DFT results

Crystal & Symmetry & Case & expt. & Theory & Remark & Calculated minimum direct band gap [eV] \\
\hline
trigonal Ga4Te2SeS & P3m1, no. 156 & -1.2% biaxial strain in the (0001) plane & - & PBEsol+D3(BJ) & - & 0.352 \\
β-Si3N4 & P63/m & +2.4% biaxial strain in the (0001) plane, other dimensions held & unstrained Si3N4 (c (cubic), Fd-3m): band gap = 4.8 eV & HSE & - & 5.917 \\
orthorhombic Tl2ClI & Amm2, no. 38 & - & - & LDA & - & 1.485 \\
sphalerite zinc telluride & - & - & band gap = 2.2 eV (cubic, 298 K) & PBE0@PBE & - & 2.788 \\
monoclinic Cd4SeTe3 & Cm, no. 8 & +2.4% biaxial strain in the (100) plane & - & HSE06@PBE & - & 1.052 \\
SnSe2 & I-42d & on the lattice of SnS2 & unstrained SnSe2 (P-3m1): smallest direct gap = 1.62 eV (optical measurement) & HSE & - & 1.833 \\
tetragonal MgTaNbO6 & P-42_1m, no. 113 & - & - & PBE0@PBE & - & 5.070 \\
monoclinic In2GeSiO7 & Cm, no. 8 & -1% biaxial strain in the (001) plane & - & HSE06@PBE & - & 4.437 \\
tetragonal Sr2HfZrO6 & I4/m, no. 87 & - & - & HSE06@PBE & - & 5.832 \\
Mg2ZnO3 & Immm & -2.4% biaxial strain in the (010) plane, other dimensions held & - & GGA-PBE & - & 3.941 \\
orthorhombic disilver sulfate & Fddd, no. 70 & - & - & mBJ & - & 3.558 \\
laurite (ruthenium(IV) sulfide) & - & - & smallest direct gap = 1.85 eV & HSE06@PBE & - & 2.134 \\
InSbSeTe2 & - & sheet, +0.5% biaxial strain in its plane & - & HSEsol & - & 1.152 \\
cubic BaSrMgTeO6 & F-43m, no. 216 & - & - & HSE06@PBE & - & 3.632 \\
tetragonal K2HgTiTe4 & I-42m, no. 121 & -4.5% biaxial strain in the (001) plane & - & GGA-PBE & - & 0.939 \\
orthorhombic AgBiSCl2 & Cmcm, no. 63 & - & - & r2SCAN+rVV10 & - & 1.336 \\
tetragonal WMoO6 & I4/mmm, no. 139 & +1.5% biaxial strain in the (100) plane, other dimensions held & - & GGA-PBEsol & - & 0.238 \\
orthorhombic Pb2TiSnO6 & Pmm2, no. 25 & at 2 GPa & - & SCAN & - & 2.801 \\
ε-oxovanadium(V) phosphate & Cc, no. 9 & - & - & HSE03 & - & 3.005 \\
magnesium scandium sulfide thiospinel & - & started as Fd-3m & band gap = 3.0 eV (powder, 300 K, optical) & HSE & - & 2.622 \\
monoclinic CuGaCl4 & P2/m, no. 10 & - & - & LDA & - & 0.662 \\
tetragonal hafnium titanate & P-4m2, no. 115 & - & - & MS2 & - & 2.777 \\
orthorhombic BaPbZr2O6 & Amm2, no. 38 & at 6 GPa & - & HSE06@PBE & - & 5.279 \\
orthorhombic CdZnGe4O10 & Amm2, no. 38 & -2.4% biaxial strain in the (001) plane, other dimensions held & - & r²SCAN & - & 2.248 \\
monoclinic In2GaAlN4 & Pm, no. 6 & +1.8% shear strain between [001] and [010] & - & HSE06@PBE & - & 1.826 \\
orthorhombic Ba2InSbSe5 & Cmc2_1, no. 36 & +3% biaxial strain in the (001) plane, other dimensions held & - & LDA & - & 1.036 \\
tetragonal CaPbTi2O6 & P4mm, no. 99 & +1.5% uniaxial strain along [110] & - & HSE & - & 3.937 \\
monoclinic Cd2SnZnO4 & Pm, no. 6 & -1.2% biaxial strain in the (001) plane & - & revPBE+D3(BJ) & - & 0.873 \\
BaSr2O3 & P-3m1 & -3% uniaxial strain along [0001] & - & HSE06@PBE & - & 4.279 \\
perovskite caesium cadmium fluoride & - & - & - & GW (G0W0 from PBE) & - & 7.069 \\
In3GaP2As2 & Cm & -0.5% uniaxial strain along [010] & - & GGA-PBEsol & - & 0.162 \\
WO3 & P-421m & - & WO3 (P21/c): smallest direct gap = 3.5 eV (direct optical gap, photoelectrochemical) & GGA-PBE & doubtful & 1.203 \\